Computed values

compound	space group	functional	result	experiment
ZnNiGeO4	#63	r2SCAN+U	electric field gradient Vzz at Zn 7.19 ×10²¹ V/m²; (Vxx − Vyy)/Vzz at the Zn site 0.89; abs(CQ) for Zn 21.2 MHz; highest ν_NQR(Zn) 5.71 MHz; electric field gradient Vzz at Ni -2.67 ×10²¹ V/m²; (Vxx − Vyy)/Vzz at the Ni site 0.20	-
C8H13NO7	#2	r2SCAN+rVV10	electric field gradient Vzz at N 2.83 ×10²¹ V/m²; (Vxx − Vyy)/Vzz at the N site 0.06; abs(CQ) for N 1.40 MHz; highest ν_NQR(N) 1.07 MHz	-
CaCu2Ga2	#139	DFT (r2SCAN)	electric field gradient Vzz at Ca -0.20 ×10²¹ V/m²; (Vxx − Vyy)/Vzz at the Ca site 0.00; abs(CQ) for Ca 0.196 MHz; highest ν_NQR(Ca) 0.042 MHz; electric field gradient Vzz at Cu 1.04 ×10²¹ V/m²; (Vxx − Vyy)/Vzz at the Cu site 0.00	-
K2Zr(BO3)2	R-3m	DFT (r2SCAN)	electric field gradient Vzz at K 1.75 ×10²¹ V/m²; (Vxx − Vyy)/Vzz at the K site 0.00; abs(CQ) for K 2.55 MHz; highest ν_NQR(K) 1.27 MHz; electric field gradient Vzz at Zr 1.51 ×10²¹ V/m²; (Vxx − Vyy)/Vzz at the Zr site 0.00	-
AgCu3Ta4O12	#204	DFT (r2SCAN)	electric field gradient Vzz at Ag 0.00 ×10²¹ V/m²; electric field gradient Vzz at Cu 9.82 ×10²¹ V/m²; (Vxx − Vyy)/Vzz at the Cu site 0.20; abs(CQ) for Cu 52.2 MHz; highest ν_NQR(Cu) 26.3 MHz; electric field gradient Vzz at Ta 2.97 ×10²¹ V/m²	-
CoNiAl2	#123	DFT (r2SCAN)	electric field gradient Vzz at Co -0.16 ×10²¹ V/m²; (Vxx − Vyy)/Vzz at the Co site 0.00; abs(CQ) for Co 1.67 MHz; highest ν_NQR(Co) 0.357 MHz; electric field gradient Vzz at Ni 0.00 ×10²¹ V/m²; electric field gradient Vzz at Al 0.38 ×10²¹ V/m²	-
Fr3RbS2	#115	r2SCAN+rVV10	electric field gradient Vzz at Rb 0.62 ×10²¹ V/m²; (Vxx − Vyy)/Vzz at the Rb site 0.00; abs(CQ) for Rb 2.00 MHz; highest ν_NQR(Rb) 1.00 MHz; electric field gradient Vzz at S 1.01 ×10²¹ V/m²; (Vxx − Vyy)/Vzz at the S site 0.98	-
CaRhAs2	#139	DFT (r2SCAN)	electric field gradient Vzz at Ca -0.84 ×10²¹ V/m²; (Vxx − Vyy)/Vzz at the Ca site 0.00; abs(CQ) for Ca 0.831 MHz; highest ν_NQR(Ca) 0.178 MHz; electric field gradient Vzz at Rh 1.40 ×10²¹ V/m²; (Vxx − Vyy)/Vzz at the Rh site 0.00	-
SrPtSnSi2	#107	DFT (r2SCAN)	electric field gradient Vzz at Sr 0.95 ×10²¹ V/m²; (Vxx − Vyy)/Vzz at the Sr site 0.00; abs(CQ) for Sr 7.00 MHz; highest ν_NQR(Sr) 1.17 MHz; electric field gradient Vzz at Sn -9.52 ×10²¹ V/m²; (Vxx − Vyy)/Vzz at the Sn site 0.00	-
Y12Co6Te	#204	DFT (r2SCAN)	electric field gradient Vzz at Te 0.00 ×10²¹ V/m²	-
antimony trifluoride (SbF3)	#62	r2SCAN+rVV10	electric field gradient Vzz at Sb -34.8 ×10²¹ V/m²; (Vxx − Vyy)/Vzz at the Sb site 0.02; abs(CQ) for Sb 457 MHz; highest ν_NQR(Sb) 137 MHz	SbF3 (Ama2): field gradient asymmetry = 0.052 (for Sb, at 298 K, by nuclear quadrupole resonance), quadrupole coupling = 527.1 MHz (for Sb, for ¹²¹Sb, at 298 K, by nuclear quadrupole resonance)
MgPtTeO6	#102	DFT (r2SCAN)	electric field gradient Vzz at Mg 0.49 ×10²¹ V/m²; (Vxx − Vyy)/Vzz at the Mg site 0.97; abs(CQ) for Mg 2.37 MHz; highest ν_NQR(Mg) 0.631 MHz; electric field gradient Vzz at Te -2.74 ×10²¹ V/m²; (Vxx − Vyy)/Vzz at the Te site 0.60	-